compound	symmetry	system	functional	remark	result	experiment
TaVNb2C2N2	Pm	1 + 1 superlattice	LAK	-	density of states within about 0.4 eV of the Fermi level 0.557 states/eV per atom	-
NiAgCu2	P4/mmm	-	DFT-LDA	doubtful	density of states within about 0.4 eV of the Fermi level 0.566 states/eV per atom	-
fcc Ti	-	-	GGA-PBEsol	-	density of states within about 0.4 eV of the Fermi level 1.622 states/eV per atom; Drude plasma energy (mean over directions) 6.067 eV; resistivity times mean free path, ρλ (mean over directions) 5.231 10⁻¹⁶ Ω m²	Ti (P63/mmc): plasma energy 2.52 eV (Drude fit by eye to infrared optical constants)
TaNbCN	P3m1	1 + 1 superlattice	DFT-LDA	-	density of states within about 0.4 eV of the Fermi level 0.485 states/eV per atom	-
Ta2SnPbS4	P-3m1	1 + 1 superlattice	GGA-PBEsol	-	density of states within about 0.4 eV of the Fermi level 0.301 states/eV per atom	-
ordered PdSi0.5Ge0.5	Pmc21	1 + 1 superlattice	LAK	-	density of states within about 0.4 eV of the Fermi level 0.258 states/eV per atom	-
WTiIr2	Pmm2	-	GGA-PBE	-	density of states within about 0.4 eV of the Fermi level 0.912 states/eV per atom	-
Ga2NAs	Pmn21	-	r²SCAN	-	density of states within about 0.4 eV of the Fermi level 0.069 states/eV per atom	-
MnP-type PdSi	Pnma	-	r²SCAN+rVV10	-	density of states within about 0.4 eV of the Fermi level 0.255 states/eV per atom	-
FeCoPdPtB4	Pm	1 + 1 superlattice	PW91	-	density of states within about 0.4 eV of the Fermi level 0.308 states/eV per atom	-
FeNiB2	Pmn21	-	DFT-LDA	-	density of states within about 0.4 eV of the Fermi level 0.487 states/eV per atom	-
TaWSe2S2	P-6m2	2 + 2 superlattice	PBE+D3(BJ)	doubtful	density of states within about 0.4 eV of the Fermi level 0.385 states/eV per atom	-